DFT results

RbEuS2 (R-3m) by r²SCAN+rVV10 → mean atomic volume 28.5 Å^3/atom; vs experiment: volume 28.12 Å³/atom (293 K, diffraction)
MoCr3Si8 (P4/mmm) by r²SCAN → mean atomic volume 12.1 Å^3/atom
NiPdP (P-62m) by r²SCAN → mean atomic volume 12.5 Å^3/atom
NaCuF5 (P21) by r²SCAN → mean atomic volume 12.0 Å^3/atom
Tm3SiC (Cmcm) by r²SCAN → mean atomic volume 20.6 Å^3/atom
RbAuBr3 (I4/mmm) by r²SCAN → mean atomic volume 33.7 Å^3/atom; vs experiment: RbAuBr3 (C2/m): volume 33.93 Å³/atom (diffraction)
PtSi2As2 (Cc) by r²SCAN+rVV10 → mean atomic volume 18.4 Å^3/atom
AcCmTl2Po4 (I-4m2) by r²SCAN → mean atomic volume 39.8 Å^3/atom
Cs2YIO6 (Fm-3m) by r²SCAN+rVV10 → mean atomic volume 15.2 Å^3/atom
Pd3Pt2Sb2 (Ibam) by r²SCAN → mean atomic volume 17.2 Å^3/atom
YMnGa (Imma) by r²SCAN → mean atomic volume 19.6 Å^3/atom
BaAl2 (P4/nmm) by PBE → mean atomic volume 29.4 Å^3/atom
LiGaS2 (lithium thiogallate) (I-42d) by r²SCAN+rVV10 → mean atomic volume 19.7 Å^3/atom; vs experiment: LiGaS2 (Pna21): volume 19.90 Å³/atom (diffraction)
La2WN2 (P4/nmm) by r²SCAN → mean atomic volume 18.1 Å^3/atom
CrCl2·2H2O (C2/m) by r²SCAN+rVV10 → mean atomic volume 12.4 Å^3/atom
Cs2Pb2S3 (R-3m) by r²SCAN+rVV10 → mean atomic volume 40.4 Å^3/atom
ordered Rb0.4Li0.6I (C2/m) by r²SCAN+rVV10 → mean atomic volume 35.4 Å^3/atom
vacancy-ordered double perovskite Rb2HfBr6 (Fm-3m) by r²SCAN+rVV10 → mean atomic volume 32.8 Å^3/atom
PuB6 (plutonium hexaboride) (Pm-3m) by PBE → mean atomic volume 9.9 Å^3/atom; vs experiment: volume 10.14 Å³/atom (diffraction)
Li5Ca3MnN6 (P31m) by r²SCAN → mean atomic volume 11.7 Å^3/atom
Ni4Co2U2O11 (I4/mmm) by r²SCAN+U → mean atomic volume 12.4 Å^3/atom
ordered Hf0.5Zr1.5O3Te (P4mm) by r²SCAN+rVV10 → mean atomic volume 15.3 Å^3/atom
SrGeN2 (P212121) by r²SCAN → mean atomic volume 14.3 Å^3/atom
LaPtGe2 (Cmcm) by r²SCAN → mean atomic volume 21.2 Å^3/atom
Tl3CrCl5 (C2/c) by r²SCAN+U+rVV10 → mean atomic volume 26.9 Å^3/atom
Ag2SnBr2F4 (I4/mmm) by r²SCAN+rVV10 → mean atomic volume 18.9 Å^3/atom
Th(PO4)F (Pnma) by r²SCAN → mean atomic volume 14.5 Å^3/atom
Ta4RhB4 (C2/m) by PBE → mean atomic volume 11.7 Å^3/atom
LiTl2CuTe2 (Pmn21) by r²SCAN+rVV10 → mean atomic volume 25.3 Å^3/atom
AgHgSCl (Pmma) by r²SCAN+rVV10 → mean atomic volume 24.5 Å^3/atom
stannite CuZn2InS4 (I-42m) by HSE06 → mean atomic volume 20.7 Å^3/atom
pyrite-type rhodium diselenide (Pa-3) by PBE → mean atomic volume 18.8 Å^3/atom; vs experiment: volume 17.84 Å³/atom (diffraction)